Computed values

LaIrSbO₆ (P312, no. 149)
functional: TM
ΔE_f: -1.90 eV/atom

Rb₂Ga₂As₂O (C2/m, no. 12)
functional: HSE06
strong-absorption onset (α = 10 μm⁻¹): 2.888 eV
reflectance at 589 nm: 23.24 %
real refractive index (589 nm): 2.848
extinction coefficient at 589 nm: 0.185
real refractive index (193 nm): 1.984
extinction coefficient at 193 nm: 1.764

LaNiO₆Cl (P312, no. 149)
functional: r²SCAN+rVV10
remark: not the ground state
ΔE_f: -1.04 eV/atom

RbYbBr₃ (Pm3̄m, no. 221)
functional: r2SCAN
bulk modulus K: 26 GPa

bcc Ti
functional: r2SCAN
mean atomic volume: 17.2 Å³ per atom
measured: volume = 17.68 Å³/atom (298 K, diffraction)

ScPt₂Pb (Cmcm, no. 63)
functional: HSE06
ΔE_f: -0.93 eV/atom

Ga₂AlAs₂Sb (P3m1, no. 156)
functional: GAM
bulk modulus K: 48 GPa

Zr3TiSb4 (P-6m2), P-6m2 order with 0% unlike pairs
functional: r²SCAN+SOC
remark: doubtful: it includes the strain energy of another functional's geometry
energy difference ΔE with respect to the P3m1 ordered configuration: 0.747 meV atom⁻¹